Computed values

| Crystal | Symmetry | Case | Functional | Calculated lowest direct bandgap [eV] | experiment |
|---|---|---|---|---|---|
| WSSe | R3m | 2D form, 1 ML | optB86b-vdW | 1.811 | WSSe (alloy, P63/mmc): optical gap = 1.77 eV (1 layer, micro-photoluminescence peak) |
| MgZnO<sub>2</sub> | Cm | (010) surface, 8.2 Å thick | PBEsol | 2.062 | MgZnO2 (alloy, P63mc): band gap = 4.5 eV (film) |
| wurtzite MgO | - | (10-10) surface, 11.5 Å thick | HSE06@PBE | 4.523 | bulk MgO (Fm-3m): band gap = 7.8 eV (direct) |
| orthorhombic LaScO<sub>3</sub> | Pnma | (100) surface, 11.5 Å thick | PBEsol | 3.718 | bulk LaScO3 (Pnma): band gap = 6.0 eV (onset of optical conductivity) |